Computed values

compound, symmetry, system, functional, V/N [Å³/atom], experiment
Cr2Se3, R-3, -, SevenNet-0 (machine-learned potential), 20.5, volume = 19.49 Å³/atom (diffraction)
LaYCuS4, I4mm, at 15 GPa, PET-MAD-S 1.6 (machine-learned potential), 17.9, -